First-principles data

Mg2Pt6C (#225) by r2SCAN -> formation energy -0.48 eV per atom
Cd2Zn2STe2Se (#6) by Stillinger-Weber (force field) -> transverse speed of sound in a polycrystal 2.271 km/s, elastic Debye temperature 250.9 K
caesium dichlorobromide (#166) by PET-MAD-S 1.6 (machine-learned potential) -> bulk modulus 12 GPa
Ba2SrCu3O6 (#12), +2.4% (100) biaxial strain by PBEsol -> energy relative to the unstrained cell 11.40 meV/atom, mean in-plane stress, positive in tension 5.183 GPa
Be2CdZn2S5 (#160), +2% (11-20) biaxial strain by PBEsol (remark: without LO-TO splitting) -> highest zone-center phonon frequency 604 cm⁻¹
AlBN2 (#115), -0.75% (110) biaxial strain by LDA -> computed band gap 2.93 eV
Pb3CdSeTe3 (#38) by HISS -> volume 33.2 Å³ per atom
lithium stannate (#65), uniaxial [100] strain of -1.2% by r2SCAN (remark: without LO-TO splitting) -> highest zone-center phonon frequency 668 cm⁻¹
thallium hexafluoroarsenate (#148), -3% (11-20) biaxial strain by PBEsol -> computed smallest direct gap 4.692 eV
K2NbRuO6 (#123) by PBEsol -> computed band gap 0.00 eV
Ta2PtAl3 (#166) by MACE-MPA-0 (machine-learned potential) -> elastic constant C44 96.50 GPa, Poisson's ratio (Hill average) 0.293, longitudinal speed of sound in a polycrystal 5.477 km/s, transverse speed of sound in a polycrystal 2.962 km/s, elastic Debye temperature 395.0 K
TiMoSe3Te (#156) by rVV10 -> elastic constant C33 52.10 GPa, elastic constant C44 8.47 GPa, Poisson's ratio (Hill average) 0.291
RbCaSbBr6 (#149) by r²SCAN+D3(BJ) (remark: doubtful: it includes the strain energy of another functional's geometry) -> formation energy -1.71 eV per atom
BaAu2SiO3Se (#1) by r2SCAN -> lowest optical phonon at the zone centre (negative if imaginary) 40.98 cm⁻¹, mean electronic relative permittivity 5.393, long-wavelength refractive index (mean over directions) 2.322
Na2HfTeO6 (#148) by r2SCAN (remark: without LO-TO splitting) -> highest zone-center phonon frequency 866 cm⁻¹
Au4Al3 (I4/mmm) by r²SCAN+SOC -> density of states within about 0.2 eV of the Fermi level 0.142 states/eV per atom
PbZn3Se3Te (#25) by MN15-L -> computed band gap 1.06 eV
CsRb2SbF6 (#146) by PBEsol+D3 -> volume 21.2 Å³ per atom
AuMg4 (#139) by PET-MAD-S 1.6 (machine-learned potential) (remark: doubtful: it relaxed to a cell whose proportions differ from the given one's by over 8%; without LO-TO splitting) -> highest zone-center phonon frequency 294 cm⁻¹
Zn5CdSe6 (#157) by PBEsol -> highest zone-centre vibration of the computed cell 225.8 cm⁻¹, energy of mixing from CdSe and ZnSe in the P63mc structure 4.368 meV/atom
half-Heusler ErPdSb by r2SCAN (remark: doubtful) -> density of states within about 0.4 eV of the Fermi level 1.441 states/eV per atom, spin polarisation near the Fermi level -94.09 %
lithium hydrogen sulfide (#40), fixed LiHSe cell by r²SCAN+D4 -> static dielectric constant 5.7
NiCu2 (#164), uniaxial [11-20] strain of +2.25% by vdW-DF2 -> volume 12.6 Å³ per atom
LaTaN2S (#99) by PET-OMat-S (machine-learned potential) -> lowest optical phonon at the zone centre (negative if imaginary) 103.7 cm⁻¹, mean lattice thermal conductivity at 300 K 12.91 W/(m K), lattice thermal conductivity across the c axis at 300 K 16.45 W/(m K), lattice thermal conductivity along the c axis at 300 K 5.824 W/(m K), mean lattice thermal conductivity at 300 K with a single isotope of each element 12.93 W/(m K)
MgHgSe2 (#115), +3.6% (001) biaxial strain by PBEsol -> lowest optical phonon at the zone centre (negative if imaginary) 41.38 cm⁻¹, mean lattice thermal conductivity at 300 K 2.089 W/(m K), lattice thermal conductivity across the c axis at 300 K 2.413 W/(m K), lattice thermal conductivity along the c axis at 300 K 1.442 W/(m K), mean lattice thermal conductivity at 300 K with a single isotope of each element 2.107 W/(m K)
β-V2O5 (P21/m), +1.2% uniaxial strain along [100] by HSE06+D3(BJ) -> computed smallest direct gap 3.396 eV, energy relative to the unstrained cell 0.736 meV/atom, uniaxial stress, positive in tension 1.690 GPa [measured: unstrained V2O5 (Pmmn): smallest direct gap = 2.3 eV (powder, diffuse reflectance)]
ScMgPd6 (#123) by r2SCAN -> density 9.504 g/cm³, mean distance to the nearest neighbour 2.790 Å, lattice constant a 3.960 Å, lattice constant c 7.885 Å, mean distance from the Sc site to its 12 nearest neighbours 2.801 Å
glaserite-type K3NaMo2O8 (#164) by TASK (remark: doubtful) -> hole mass (harmonic mean over directions) 4.744 m_e
PtCd5 (#65) by AM05 -> density of states within about 0.2 eV of the Fermi level 0.283 states/eV per atom
Ba2N2Br (#15), uniaxial [100] strain of -2.4% by r2SCAN -> density of states within about 0.2 eV of the Fermi level 0.447 states/eV per atom, energy relative to the unstrained cell 2.039 meV/atom, uniaxial stress, positive in tension -1.082 GPa
BaGaSi (P-6m2) by LDA -> density of states within about 0.4 eV of the Fermi level 0.472 states/eV per atom
LuOs2Si2 (#139) by LDA+U+SOC -> density of states within about 0.4 eV of the Fermi level 0.572 states/eV per atom